Simulation summary

* Rb3CuF5 [Immm]: r2SCAN mean atomic volume 18.3 Å3/atom
* Tl₂TcI₆ [#225]: r2SCAN+rVV10 mean atomic volume 37.3 Å3/atom
* Sc3Zr6In [P21/m]: r2SCAN mean atomic volume 23.4 Å3/atom
* CaFeO₂Cl [#12]: PBE mean atomic volume 16.5 Å3/atom; vs measured: volume = 16.21 Å³/atom (diffraction)
* LiMn₂F₆ [#15]: r2SCAN mean atomic volume 11.2 Å3/atom
* LaRuSbO₆ [#149]: r2SCAN mean atomic volume 13.9 Å3/atom
* CuScTe2 [P3m1]: r2SCAN mean atomic volume 25.9 Å3/atom
* TaIrB2 [Pnma]: PBE mean atomic volume 11.0 Å3/atom
* Rb2MgSiS4 [I-42d]: r2SCAN+rVV10 mean atomic volume 24.4 Å3/atom
* Cu₂Si₄O₉ [#5]: r2SCAN mean atomic volume 15.5 Å3/atom
* ordered Ca₃Sb₁.₅As₀.₅ [#167]: r2SCAN+rVV10 mean atomic volume 30.9 Å3/atom
* anti-Th3P4-type La₄Bi₃: r2SCAN mean atomic volume 34.9 Å3/atom
* NaAl₃Ge₂O₉ [#147]: r2SCAN mean atomic volume 9.5 Å3/atom
* LiI [P63mc]: PBE mean atomic volume 33.4 Å3/atom; vs measured: LiI (Fm-3m): volume = 27.00 Å³/atom (diffraction)
* NaPbIF2 [I4mm]: HSE06+D3 mean atomic volume 21.1 Å3/atom
* Li₃Ni₂NbO₆ [#12]: r2SCAN+U mean atomic volume 9.0 Å3/atom